Formula	Symmetry	Case	Method	Remark	Result	experimental value
Li2YSi2	P4/mmm	-	DFT-PBE	-	net magnetic moment μ 0.00 μ_B/atom	-
Cu2CdHfTe4	P-42m	-	HSEsol	-	heat of formation -0.56 eV per atom	-
Cs2K2BeP2	R-3m	-	r2SCAN+rVV10	-	density 2.76 g/cc; decomposition energy (negative if stable) 26 meV per atom; atomisation energy per atom 2.55 eV per atom	-
cubic SrFeO3	-	-	r2SCANh	-	volume per atom 11.2 Å3/atom	-
YO(OH)	Pmn21	-	r2SCAN+rVV10	-	decomposition energy (negative if stable) 44 meV per atom	-
LiScSi	P-62m	-	DFT-r2SCAN	-	G 58 GPa; E-modulus 136 GPa	-
Gd2Pt17	P-6m2	-	DFT-PBE	-	theoretical electronic band gap 0.00 eV	-
TbMg7	Im-3m	-	DFT-PBE	-	volume per atom 24.4 Å3/atom	-
alpha-Co	-	-	DFT-PBE	-	heat of formation 0.00 eV per atom	Co (face-centered cubic, Fm-3m): formation enthalpy = 0.11 kcal/mol (298 K, relative to hexagonal Co)
cubic K2PtBr6	-	-	DFT-r2SCAN	-	density 4.47 g/cc; decomposition energy (negative if stable) -86 meV per atom; atomisation energy per atom 2.86 eV per atom	density = 4.66 g/cm³
V4IrPtB4	Immm	-	DFT-r2SCAN	-	heat of formation -0.73 eV per atom	-
Rh2HfSi	P63/mmc	-	DFT-PBE	-	G 56.9 GPa; E-modulus 155 GPa	-
Rb2HgF2	P4/nmm	-	DFT-r2SCAN	-	net magnetic moment μ 0.00 μ_B/atom	-
Cs3LaF6	P21/c	-	DFT-PBE	-	theoretical electronic band gap 5.98 eV	-
Cs2NaLaP2	P21/m	-	DFT-r2SCAN	-	density 3.78 g/cc; decomposition energy (negative if stable) 36 meV per atom; atomisation energy per atom 3.02 eV per atom	-
NaAlF4	Cmcm	-	DFT-r2SCAN	-	net magnetic moment μ 0.00 μ_B/atom	-
GaCrVF6	R3	-	r2SCAN+U	-	maximum atomic magnetic moment μ_max 2.37 μ_B; saturation magnetic polarisation Js 0.00 T; ferromagnetic stabilization energy relative to the lowest competing magnetic order -51 meV per magnetic atom	-
Ba2MgF6	I4/mmm	-	DFT-r2SCAN	-	bulk modulus B0 68 GPa	-
α-Sr2CrO4	I4/mmm	u: 8.5, double counting: following, kelvin: 600	PBEsol+DMFT at 600 K with U = 8.5 eV, paramagnetic	-	theoretical paramagnetic-phase band gap from dynamical mean-field theory 0.0 eV; largest long-time local moment (z component, paramagnetic DMFT) 1.9 μ_B; maximum DMFT instantaneous local moment √⟨m_z²⟩ 2.31 μ_B	Sr2CrO4 (I4/mmm): band gap = 0.3 eV (film, in-plane optical conductivity)
Ti4NbMoAl2 (001)	I4/mmm	-	DFT-r2SCAN	-	γ_surf 2.22 J/m^2	-
Cs2P3	Fmmm	-	r2SCAN+rVV10	-	heat of formation -0.62 eV per atom	-
Sc2MoB6	R-3m	-	DFT-PBE	-	density 4.96 g/cc; decomposition energy (negative if stable) -134 meV per atom; atomisation energy per atom 6.63 eV per atom; D(EF) 0.08 per eV per atom	-
tetradymite (Bi2Te2S)	-	-	DFT-PBE	-	density 6.84 g/cc; decomposition energy (negative if stable) -12 meV per atom; atomisation energy per atom 2.88 eV per atom	density = 7.332 g/cm³ (tetradymite, natural mineral)
Li3NdMg2Pt3	Amm2	-	DFT-r2SCAN	4f moments left out	net magnetic moment μ 0.00 μ_B/atom	-